DFT results

HSE gives an atomically thin sheet of WSeTe a calculated smallest valence-to-conduction band gap at the same k-point of 1.750 eV.
MACE-MPA-0 (machine-learned potential) predicts that NaNbO3 in R3c has an atomic volume of 13 Å³/atom. Experiment gives it a volume of 11.93 Å³/atom (84 K, diffraction).
vdW-DF gives beta-quartz SiO$_2$ (at 4 GPa) a H − H(P41212) of 42.47 meV atom⁻¹.
PET-OMat-S (machine-learned potential) gives Cu3Se2Te in P3m1 an atomic volume of 21 Å³/atom.